Simulation summary

- B19 PtV [#51], +3.6% uniaxial strain along [100]: DFT-r2SCAN lattice parameter a 4.540 angstrom, b-axis length 2.670 angstrom, unit-cell edge length c 4.721 angstrom, ρ 14.28 g/cm³, average distance from each atom to its closest neighbor 2.670 angstrom, minimum first-shell distance around Pt 2.670 angstrom; vs expt.: PtV (Pmma): a = 4.42 Å (on the paper's own axes)
- matlockite-type BaFCl [#129], on the lattice of BaFBr: PET-OMat-S (machine-learned potential) (remark: without LO-TO splitting) ω_max(Γ) 249 cm^-1
- Mo6Al2C [I4/mmm]: SevenNet-0 (machine-learned potential) ΔEf -0.1 eV per atom
- orthorhombic GaSc2Sb [#63], -3.6% uniaxial strain along [001], other dimensions held: SOGGA N(E) within ~0.2 eV of EF 0.525 states/eV per atom
- rhombohedral RhFe3Si4 [#146]: MN15-L N(E) within ~0.2 eV of EF 0.468 states/eV per atom, electron spin polarization in an energy window around EF -43.27 %, maximum atom-resolved spin moment 1.691 Bohr magnetons
- tetragonal Ga5Co4Rh [#123], -1% uniaxial strain along [001]: DFT-PBEsol mean ε_trans 0.380 %
- monoclinic Bi2Cu4CoPd5 [#8]: DFT-r2SCAN N(E) within ~0.4 eV of EF 0.458 states/eV per atom, electron spin polarization in an energy window around EF -16.54 %, maximum atom-resolved spin moment 2.081 Bohr magnetons
- orthorhombic Al3Ga4N2As5 [#44]: PET-OMAD-S (machine-learned potential) isotropic shear modulus μ (Hill approximation) 44.79 GPa, polycrystalline Young's modulus (Hill) 114.6 GPa, Hill-averaged Poisson ratio 0.279, Vickers hardness predicted by an empirical model 6.763 GPa, isotropic aggregate VP 5.513 km s⁻¹, shear sound speed (polycrystalline) 3.053 km s⁻¹
- GeSi4C5 [P3m1]: GFN1-xTB (tight binding) average electron effective mass 0.58 m_0
- tetragonal ordered ScIn0.8Ga0.2 [#123]: PET-OMAD-S (machine-learned potential) softest optical mode frequency at q = 0 (negative if unstable) 47.35 cm^-1
- trigonal Ga2Co3Mn [#164], at 3 GPa: DFT-r2SCAN cell volume per atom 11 Å³/atom
- rhombohedral ordered PbS0.5Te0.5 [#166]: RPA@r²SCAN E − E(P4/mmm) -75.33 meV/atom
- HfNbO4 [Pc]: DFT-PBEsol N(E) within ~0.4 eV of EF 0.443 states/eV per atom
- ZrAu8 [I4/mmm]: MACE-MPA-0 (machine-learned potential) isotropic shear modulus μ (Hill approximation) 22.32 GPa, polycrystalline Young's modulus (Hill) 63.33 GPa, elastic constant C11 158.2 GPa, elastic constant C12 108.7 GPa, elastic constant C13 121.0 GPa, elastic constant C33 149.7 GPa
- tetragonal PbNi5As [#123]: DFT-PBEsol ΔEf -0.1 eV per atom
- tetragonal PdScLiGe [#93]: mBEEF calculated energy band gap 0.0 eV
- monoclinic Ga2NiP3 [#8]: SCAN cell volume per atom 19 Å³/atom
- D022 VPt3 [I4/mmm]: optPBE-vdW cell volume per atom 15 Å³/atom; vs expt.: volume 14.36 Å³/atom (diffraction)
- orthorhombic In2Mn3Si [#65]: DFT-r2SCAN ρ 7.311 g/cm³, average distance from each atom to its closest neighbor 2.572 angstrom, lattice parameter a 4.418 angstrom, b-axis length 13.44 angstrom, unit-cell edge length c 3.232 angstrom
- rhombohedral Ni2Co2RuSi10 [#160], -1.2% biaxial strain in the (0001) plane: DFT-r2SCAN calculated energy band gap 0.0 eV
- tetragonal InTi2Ge [#123]: DFT-PBEsol N(E) within ~0.2 eV of EF 0.519 states/eV per atom, average Fermi velocity 3.857 10⁵ m/s, isotropic shear modulus μ (Hill approximation) 38.34 GPa, polycrystalline Young's modulus (Hill) 103.8 GPa, elastic constant C11 203.3 GPa, elastic constant C12 69.90 GPa
- orthorhombic ordered Ta0.75Nb0.25 [#63], +1.12% shear strain between [001] and [100]: WC N(E) within ~0.2 eV of EF 1.346 states/eV per atom
- tetragonal Bi4Pt4Zr2Hf [#121], +3.38% shear strain between [100] and [001]: MACE-MPA-0 (machine-learned potential) E_strain 3.254 meV/atom, shear stress 1.210 GPa
- tetragonal Cu3PSe4 [#121]: vdW-DF (remark: without LO-TO splitting) ω_max(Γ) 305 cm^-1